Calculated properties

Formula & Space group & Method & Mean atomic volume [Å³ per atom] & experiment \\
\hline
wurtzite InAs & P63mc & PBEsol & 28.2 & InAs (F-43m): volume = 27.79 Å³/atom (diffraction) \\